Calculated properties

AuCu3-type Ga3Sc | GGA-PBE | density of states within about 0.2 eV of the Fermi level: 0.438 states/eV per atom
Ir2AgNi [P4/mmm, #123] | GGA-PBE | density of states within about 0.2 eV of the Fermi level: 1.397 states/eV per atom
CsCl-type GaRu | GGA-PBEsol | density of states within about 0.2 eV of the Fermi level: 0.890 states/eV per atom | mean Fermi velocity: 4.819 10⁵ m/s | shear modulus (Hill average): 103.0 GPa | Young's modulus (Hill average): 268.7 GPa | elastic constant C11: 330.9 GPa | elastic constant C12: 176.8 GPa
NbTi2CN2 [I4mm, #107] | optB86b-vdW | density of states within about 0.2 eV of the Fermi level: 0.329 states/eV per atom
A15 SnNb3 | revPBE | density of states within about 0.2 eV of the Fermi level: 1.472 states/eV per atom
purple plague (Al2Au) [Fm-3m, #225] | PW91 | density of states within about 0.2 eV of the Fermi level: 0.304 states/eV per atom | mean Fermi velocity: 10.87 10⁵ m/s
TaTiGe2 [P4mm, #99] | GGA-PBEsol | density of states within about 0.2 eV of the Fermi level: 0.581 states/eV per atom | mean Fermi velocity: 5.254 10⁵ m/s | shear modulus (Hill average): 83.85 GPa | Young's modulus (Hill average): 211.6 GPa | elastic constant C11: 218.4 GPa | elastic constant C12: 90.74 GPa
hexagonal close-packed Zr, +2% (0001) biaxial strain | GGA-PBEsol | density of states within about 0.2 eV of the Fermi level: 0.990 states/eV per atom | mean Fermi velocity: 2.885 10⁵ m/s | Drude plasma energy (mean over directions): 4.093 eV | Drude plasma energy (in the basal plane): 4.025 eV | Drude plasma energy (along c): 4.227 eV | resistivity times mean free path, ρλ (mean over directions): 13.47 10⁻¹⁶ Ω m²
AlPt5P [P4/mmm, #123] | r²SCAN | density of states within about 0.2 eV of the Fermi level: 0.131 states/eV per atom
InPd2Au [P-3m1, #164], keeping the AuAg2In lattice | AM05 | density of states within about 0.2 eV of the Fermi level: 0.531 states/eV per atom
fcc Pt | GGA-PBEsol | density of states within about 0.2 eV of the Fermi level: 1.797 states/eV per atom | mean Fermi velocity: 4.336 10⁵ m/s | Drude plasma energy (mean over directions): 8.882 eV | resistivity times mean free path, ρλ (mean over directions): 3.454 10⁻¹⁶ Ω m² [measured: plasma energy 5.15 eV (Drude fit by eye to infrared optical constants)]
B2 RhAl [Pm-3m] | GGA-PBEsol | density of states within about 0.2 eV of the Fermi level: 0.269 states/eV per atom | mean Fermi velocity: 5.708 10⁵ m/s | shear modulus (Hill average): 100.0 GPa | Young's modulus (Hill average): 259.6 GPa | elastic constant C11: 314.5 GPa | elastic constant C12: 162.6 GPa